{"formula": "GeS3Sr", "sg": "C2/m", "xc": "r2SCAN+rVV10", "cell volume per atom [Å^3/atom]": 24}
{"formula": "Cu3HoO8Pb2Sr2", "sg": "P21/c", "xc": "r2SCAN+U", "cell volume per atom [Å^3/atom]": 14}
{"formula": "GeNNi2Sr2", "sg": "Immm", "xc": "r2SCAN", "cell volume per atom [Å^3/atom]": 19}
{"formula": "GeTe5Zr4", "sg": "C2/m", "xc": "r2SCAN+rVV10", "cell volume per atom [Å^3/atom]": 27}
{"formula": "Mn-Ni-Zn compound Mn2Ni3Zn", "sg": "P4/mmm", "xc": "r2SCAN", "cell volume per atom [Å^3/atom]": 12}
{"formula": "Mg-Ag-Ga compound MgAg4Ga2", "sg": "I4/mmm", "xc": "r2SCAN", "cell volume per atom [Å^3/atom]": 18}
{"formula": "Cl3H9N3Rh", "sg": "P21/m", "measured": "volume 11.19 Å³/atom (300 K, diffraction)", "xc": "r2SCAN+rVV10", "cell volume per atom [Å^3/atom]": 11}
{"formula": "Ba3SrPa2N6", "sg": "C2/m", "xc": "r2SCAN", "cell volume per atom [Å^3/atom]": 19}